Computed values

Within PBE, InCuO in Pma2 is found to have a lattice constant a of 6.521 Å, a lattice constant b of 3.873 Å, a lattice constant c of 8.615 Å, a density of 5.934 g/cm³, a mean distance to the nearest neighbour of 1.977 Å and a shortest distance from O to its first shell of neighbours of 1.827 Å.
Pd2Ag3LiH4 in Amm2 (under uniaxial strain of -1% in the [100] direction) was studied in r2SCAN, where its lattice constant a equals 4.523 Å, its lattice constant b equals 4.594 Å, its lattice constant c equals 10.75 Å, its density equals 8.142 g/cm³, its mean distance to the nearest neighbour equals 1.819 Å and its shortest distance from Pd to its first shell of neighbours equals 1.681 Å.
Within PBE, Al2PAs in R3m (-1.5% uniaxial strain along [0001]) is found to have a lattice constant a of 3.984 Å, a lattice constant c of 19.16 Å, a density of 3.023 g/cm³, a mean distance to the nearest neighbour of 2.399 Å, a shortest distance from Al to its first shell of neighbours of 2.368 Å and a longest distance from Al to its first shell of neighbours of 2.457 Å.
Within PBEsol, 4H-germanium is found to have a lattice constant a of 4.008 Å, a lattice constant c of 13.12 Å, a density of 5.286 g/cm³ and a mean distance to the nearest neighbour of 2.452 Å. Experimentally, it has a = 3.99, c = 13.107 Å (4-layer polytype, powder X-ray diffraction refinement). Experimentally, Ge (diamond structure, Fd-3m) has a density of 5.4 g/cm³.
NiRuGeSi in P21 (under uniaxial strain of +1% in the [010] direction) was studied in PBEsol, where its lattice constant a equals 4.616 Å, its lattice constant b equals 4.681 Å, its lattice constant c equals 4.678 Å, its density equals 8.558 g/cm³, its mean distance to the nearest neighbour equals 2.399 Å and its shortest distance from Si to its first shell of neighbours equals 2.402 Å.
A 2D form of Mo2S3Se (uniaxially strained by +0.75% along a shortest lattice vector) was studied in r2SCAN, where its lattice constant a equals 3.241 Å, its lattice constant b equals 5.556 Å, its mean distance to the nearest neighbour equals 2.423 Å, its height between the outermost atoms equals 3.254 Å, its shortest distance from Mo to its first shell of neighbours equals 2.395 Å and its longest distance from Mo to its first shell of neighbours equals 2.531 Å.
CoRh7Ru6 in P3m1 was studied in PBE, where its lattice constant a equals 2.715 Å, its lattice constant c equals 30.13 Å, its density equals 11.97 g/cm³, its mean distance to the nearest neighbour equals 2.644 Å, its shortest distance from Ru to its first shell of neighbours equals 2.559 Å and its longest distance from Ru to its first shell of neighbours equals 2.715 Å.
Within PBE, Pt2RuMo3Si3 in P3m1 is found to have a lattice constant a of 4.036 Å, a lattice constant c of 10.76 Å, a density of 9.450 g/cm³ and a mean distance to the nearest neighbour of 2.514 Å.